First-principles data

We ran PET-OMat-S (machine-learned potential) on a sheet of HfTe2I2 (remark: without LO-TO splitting) and found that its highest Γ-point phonon frequency is 216 cm^-1.

When 2H-WTe2 (space group P6_3/mmc, hexagonal) (-1.5% biaxial strain in the (0001) plane) is calculated with vdW-DF2, the strain energy is 4.959 meV/atom and the mean in-plane stress σ∥ (positive = tensile) is -1.964 GPa.

When In0.5Ga0.5N (alloy, wurtzite, P63mc) is measured, the band gap is 1.75 eV (film, 295 K, optical absorption). When InGaN2 (space group P-4m2, tetragonal) is calculated with GW (G₀W₀@PBE), the calculated lowest direct band-gap energy E_dir is 0.895 eV.

In the lab, Al2SiO5 (Pnnm) shows a band gap of 9.2 eV (andalusite, 300 K, normal-incidence specular reflectance). We ran mBJ on Al2SiO5 (space group Pnnm) and found that its calculated band-gap energy is 7.12 eV.

We ran PET-MAD-S 1.6 (machine-learned potential) on AgGaOS (space group Pmm2, orthorhombic) (-3.6% biaxial strain in the (010) plane, other dimensions held) and found that its strain energy is 32.97 meV/atom and its mean in-plane stress σ∥ (positive = tensile) is -9.142 GPa.

Experimentally, unstrained La2O3 (P-3m1) has a band gap of 6.0 eV. We ran DFT-PBE on hexagonal La2O3 (space group P-3m1) (-1.5% biaxial strain in the (0001) plane) and found that its calculated band-gap energy is 3.84 eV.

We ran DFT-PBEsol on NaAu2 (space group Fd-3m, cubic) and found that its total DOS at the Fermi energy is 0.237 states/eV per atom.

As measured, BiTe (P-3m1) has a formation enthalpy of -34 kJ/mol (298 K, EMF of concentration cells). We ran SevenNet-l3i5 (machine-learned potential) on BiTe (space group Fm-3m, cubic) and found that its heat of formation is -0.08 eV/atom.

We ran optB88-vdW on InAlPAs (space group Pmm2, orthorhombic) and found that its cell volume per atom is 25.2 A^3/atom.

When HgCdTe2 (space group R3m, rhombohedral) is calculated with DFT (LDA), the cell volume per atom is 33.4 A^3/atom.

When Sn2SSe (space group R-3m, rhombohedral) (on the lattice of Pb2SSe) is calculated with MACE-MPA-0 (machine-learned potential), the VRH shear modulus G is 19.78 GPa, the Hill Young's modulus EH is 49.91 GPa, the single-crystal elastic constant C11 is 58.85 GPa, the single-crystal elastic constant C12 is 19.41 GPa, the single-crystal elastic constant C13 is 25.60 GPa and the single-crystal elastic constant C33 is 55.44 GPa.

We ran PBEsol0 on Li2TaNbO6 (space group R3) (+0.8% biaxial strain in the (0001) plane) and found that its calculated lowest direct band-gap energy E_dir is 5.713 eV.

We ran DFT (LDA) on B11 ZrAg and found that its N(E) within ~0.2 eV of EF is 0.552 states/eV per atom and its mean Fermi velocity ⟨vF⟩ is 5.054 10⁵ m/s.

When Ag2BiSbO6 (space group R3, rhombohedral) is calculated with DFT (LDA), the calculated band-gap energy is 0.00 eV.

In experiments on unstrained Ti (P63/mmc), the volume is 17.66 Å³/atom (diffraction). We ran DFT-PBEsol on α-Ti (-0.5% biaxial strain in the (0001) plane) and found that its cell volume per atom is 16.6 A^3/atom.

When InAl2PAs2 (space group Imm2, orthorhombic) (+1.2% biaxial strain in the (010) plane) is calculated with DFT-PBE (remark: doubtful), the static εr is 13.1.

When SnSiGe2 (space group P3m1) (+3% uniaxial strain along [1-100]) is calculated with hybrid DFT (HSE06) (remark: doubtful: the step to a band edge, which was taken from another method's bands, may not hold here), the calculated band-gap energy is 0.00 eV.

When BSb (space group F-43m, cubic) is calculated with GW (G₀W₀@PBE), the calculated band-gap energy is 1.19 eV.

When GdSn3 (space group P4/mmm, tetragonal) is calculated with DFT (r2SCAN), the N(E) within ~0.4 eV of EF is 0.490 states/eV per atom and the largest single-site spin moment (m_max) is 6.832 μB.

When unstrained AlN (wurtzite, P63mc) is measured, the band gap is 6.2 eV (300 K, direct). We ran HSE06@PBE on 2H-AlN (-0.8% uniaxial strain along [11-20]) and found that its calculated band-gap energy is 5.60 eV.

In the lab, unstrained SrZrO3 (Pnma) shows a Poisson's ratio of 0.25. We ran DFT-PBE on SrZrO3 (space group Pm-3m, cubic) (on the lattice of SrRuO3) and found that its Voigt-Reuss-Hill Poisson ratio ν_VRH is 0.309, its polycrystalline longitudinal elastic wave velocity vl is 8.609 km s⁻¹, its transverse elastic wave velocity in the polycrystal is 4.527 km s⁻¹ and its Debye temperature from elastic constants is 650.4 K.

We ran PBE+U on Rb2MgFeF6 (space group R-3m, rhombohedral) and found that its cell volume per atom is 15.6 A^3/atom.

When Ba2SnTi3O9 (space group P4/mmm, tetragonal) is calculated with MACE-MPA-0+D3(BJ) (machine-learned potential) (remark: without LO-TO splitting), the highest Γ-point phonon frequency is 695 cm^-1.

We ran Tersoff (force field) on SiGe (space group Pm) (-1.6% uniaxial strain along [010]) and found that its cell volume per atom is 21.1 A^3/atom.